Calculated properties

LDA predicts that wurtzite ZnSe (space group P63mc) has a volume of 21.8 Å³/atom. As measured, it has a volume of 22.39 Å³/atom (diffraction).
r2SCAN predicts that Hf1 Mo4 N6 Zr1 (space group P312) (+1% biaxial strain in the (0001) plane) has a lattice constant a of 5.110 Å, a lattice constant c of 5.721 Å, a density of 9.468 g/cm³, a mean distance to the nearest neighbour of 2.206 Å, a shortest distance from Zr to its first shell of neighbours of 2.262 Å and a longest distance from Zr to its first shell of neighbours of 2.262 Å.
PBE predicts that B1 Cr6 Ni2 Ru4 (space group Fd3̄m) has a net moment of 0.00 μB/atom.
PBE gives NaNO3 (space group R3m) (remark: doubtful) a hole mass (harmonic mean over directions) of 2.465 m_e.
PBEsol predicts that N2 Sr2 Zn1 (space group I4/mmm) has a lattice constant a of 3.817 Å, a lattice constant c of 12.69 Å, a density of 4.827 g/cm³, a mean distance to the nearest neighbour of 2.097 Å, a shortest distance from Zn to its first shell of neighbours of 1.820 Å and a longest distance from Zn to its first shell of neighbours of 1.820 Å. When it is measured, a = 3.857, c = 12.935 Å (diffraction).
PBE+U gives Co1 Eu1 Fe12 (space group Fm3̄c) a largest spin moment on one atom of 6.740 μB.
PBE gives Hf2 O8 Ti1 Zr1 (space group Cm) (-1% biaxial strain in the (010) plane) a hole mass (harmonic mean over directions) of 2.796 m_e.
PBE gives C1 Nb2 Ti1 (space group P6₃/mmc) a volume of 15.1 Å³/atom.